Computed values

GGA-PBE predicts that the (100) surface of ZrGeO4 (I-4m2) (7.6 Å thick film) has an E_vac − E_VBM of 6.6 eV.

GGA-PBE gives the (110) surface of zincblende GaP (7.8 Å thick film) an E_vac − E_VBM of 5.4 eV. Experimentally, it has an ionisation energy of 6.01 eV ((110) face).